With PET-OMat-S (machine-learned potential), we obtain for La₆AlSn (P4/mmm) a lowest Γ-point phonon frequency excluding acoustic modes (imaginary reported as negative) of 37.53 cm⁻¹. Calculations on YSc2In2N5 (R3m) (+3% biaxial strain in the (0001) plane) with PBE yield a volume per atom of 13.3 Å³/atom. With LAK, we obtain for GeTiCSn (P3m1) an average DOS within approximately ±0.2 eV of the Fermi level of 0.640 states/eV per atom. With PBE, we obtain for B1 MgS a m_h* (harmonic average over directions) of 0.497 m0. With LDA, we obtain for NbW₂MoSi₈ (P2/m) (biaxial ε_∥ = +0.75%, (010) plane) a longest Mo–X distance (X = first-shell neighbor) of 2.645 Å and a strain component in the direction normal to (010) of -0.555 %. With SevenNet-0 (machine-learned potential), we obtain for Al₂SeS (Pmn2₁) a ΔH_f of -0.70 eV per atom. With HSE06@PBE, we obtain for MgCdZn2O4 (P3m1) (-2.25% biaxial strain in the (0001) plane) a calculated lowest direct bandgap of 1.868 eV. With MACE-MPA-0 (machine-learned potential), we obtain for PdNi₇Si₈ (Pm) (biaxial ε_∥ = +0.5%, (010) plane) a volume per atom of 12.4 Å³/atom. With PBE, we obtain for Hf₂Cr₃B₆ (Cmmm) a volume per atom of 10.1 Å³/atom. With r²SCAN+rVV10, we obtain for GeSi₉ (R3m) (remark: doubtful: it includes the strain energy of another functional's geometry) a ΔH_f of 0.01 eV per atom. Calculations on Sc₄InN₅ (Immm) (biaxial ε_∥ = +1.5%, (001) plane) with r2SCAN yield a volume per atom of 12.0 Å³/atom. With AM05, we obtain for rock-salt YSb (Fm-3m) a volume per atom of 28.7 Å³/atom. In the lab, it shows a volume of 29.28 Å³/atom (diffraction). Calculations on trigonal Se (under 0.5 GPa) with PBEsol yield a calculated lowest direct bandgap of 0.385 eV. In the lab, Se (P3221) at ambient pressure shows a smallest direct gap of 1.95 eV (at an unstated temperature). With PBEsol, we obtain for MnNi2Al (Fm-3m) (-1.5% uniaxial strain along [001]) a volume per atom of 11.6 Å³/atom. Calculations on ScGaN₂ (P4/mmm) with MACE-MPA-0 (machine-learned potential) yield a configurational energy (Fd3̄m ordering taken as zero) of 56.92 meV per atom. Calculations on In₃AuSn (Cm) (biaxial ε_∥ = +2.4%, (001) plane) with PBEsol (remark: doubtful) yield a strain energy of 8.155 meV per atom. With r2SCAN, we obtain for 2H-SnS₂ (P3̄m1) (uniaxial strain ε = -3.6% along [11̄00]) a calculated E_g of 1.38 eV. Measurements on unstrained SnS2 (hexagonal, P-3m1) find a band gap of 2.3 eV. With PBEsol, we obtain for Ga₄NPAs₂ (Amm2) a volume per atom of 18.9 Å³/atom. With LDA, we obtain for Sr2NbRuO6 (I4/m) (remark: doubtful) a volume per atom of 12.1 Å³/atom. With PBE+D3, we obtain for SnSi₅C₆ (P3m1) (biaxial ε_∥ = +0.75%, (0001) plane) a m_h* (harmonic average over directions) of 0.623 m0. With CHGNet 0.3.0 (machine-learned potential), we obtain for L10 NiFe (P4/mmm) (under +5.4% shear between [110] and [001]) a lowest Γ-point phonon frequency excluding acoustic modes (imaginary reported as negative) of 126.4 cm⁻¹. Calculations on Hg2STe (P3m1) (+2% biaxial strain in the (0001) plane, other dimensions held) with Stillinger-Weber (force field) yield a strain energy of 7.985 meV per atom and a ⟨σ_∥⟩ (tension positive) of 2.168 GPa. With PET-OMat-S+D3(BJ) (machine-learned potential), we obtain for In4Se3S (Cm) a K_0 of 28 GPa. With PBE, we obtain for a 2D sheet of WSeTe (+2% equibiaxial in-plane strain) (remark: doubtful) an electron affinity of 3.50 eV. Calculations on TaWSi₄ (C2/m) (biaxial ε_∥ = +1.2%, (010) plane) with PBE yield a volume per atom of 14.4 Å³/atom. With PW91, we obtain for TiV2NbO8 (Pm) a magnetic moment per atom of 0.21 Bohr magnetons per atom. Calculations on SnGe₉ (R3m) with PBEsol yield a volume per atom of 24.0 Å³/atom. With PBE+D3(BJ), we obtain for W₂Se₃Te (Pmc2₁) a ΔH_f of -0.42 eV per atom. Calculations on LiBiO₃ (R3̄c) (in the LiNbO₃ lattice) with HSE06+D3(BJ) yield a calculated E_g of 2.46 eV. Experiment gives unstrained LiBiO3 (Pccn) a band gap of 1.63 eV. With PET-OMat-S (machine-learned potential), we obtain for La₂FeMnO₆ (Fm3̄m) a G_Hill of 53.63 GPa, an E_Hill of 138.9 GPa, an elastic stiffness constant C11 of 147.7 GPa, an elastic stiffness constant C12 of 95.65 GPa and an elastic stiffness constant C44 of 86.71 GPa. With PET-OMat-S (machine-learned potential), we obtain for In₃GaP₃Sb (Pmm2) (under +2.25% shear between [001] and [100]) a strain energy of 1.561 meV per atom and a shear stress of 0.829 GPa. With PBEsol, we obtain for rock-salt NbC (Fm3̄m) a volume per atom of 11.2 Å³/atom. When NbC (Fm-3m) is measured, the volume is 11.16 Å³/atom (diffraction).